First-principles data

| crystal | symmetry | functional | cell volume per atom [Å³ per atom] | expt. |
|---|---|---|---|---|
| Bi2PoSe2 | R3m | r2SCAN+rVV10 | 31.3 | - |
| C11H11N9O3 | P-1 | r2SCAN+rVV10 | 9.1 | - |
| Ca6AsP2I3 | C2/m | r2SCAN+rVV10 | 29.6 | - |
| Ti6PtIn | Pm-3 | r2SCAN meta-GGA | 16.9 | - |
| LaRu3Si7 | R-3c | r2SCAN meta-GGA | 15.5 | - |
| Mn3Ti3Sn2O16 | Cm | r2SCAN+U | 11.5 | - |
| ordered Rb1.5K0.5AgSb | Pm | r2SCAN+rVV10 | 36.0 | - |
| PbS2O3 | Pbca | r2SCAN+rVV10 | 16.4 | volume 16.67 Å³/atom (293 K, diffraction) |
| Zr2TaPt | P4/mmm | r2SCAN meta-GGA | 19.3 | - |
| Tl3PmAc2S6 | C2/m | r2SCAN+rVV10 | 29.6 | - |
| ScZrPt4Si2 | Amm2 | r2SCAN meta-GGA | 16.0 | - |
| Na4Cd3Se5 | Pnma | r2SCAN+rVV10 | 24.9 | - |
| RbAsIF3 | P-1 | r2SCAN meta-GGA | 24.7 | - |
| Y2PtGe2 | P4/mbm | r2SCAN meta-GGA | 20.2 | - |
| Pd9GaSb2 | P4/mmm | r2SCAN meta-GGA | 15.7 | - |
| MgWB4 | P6/mmm | r2SCAN meta-GGA | 9.0 | - |